Simulation summary

With r2SCAN+rVV10, we obtain for the (001) surface of FeAl [Imma] (16.3 Å film) a calculated band gap Eg of 0.0 eV. When bulk FeAl (Pm-3m) is measured, the band gap is 0 eV (metallic, no gap). With r2SCAN, we obtain for Ca replacing Zn in rock-salt zinc oxide (1 in 27) a ΔE_sub of -3.0 eV.